Simulation summary

r2SCAN+rVV10 predicts that ilmenite-type magnesium metagermanate (R-3) has a volume of 9.6 Å³ per atom. Experiment gives it a volume of 9.67 Å³/atom (diffraction). PET-OMat-S (machine-learned potential) predicts that mercury telluride (P3221) has a volume of 33.8 Å³ per atom. Experimentally, HgTe (F-43m) has a volume of 34.01 Å³/atom (diffraction).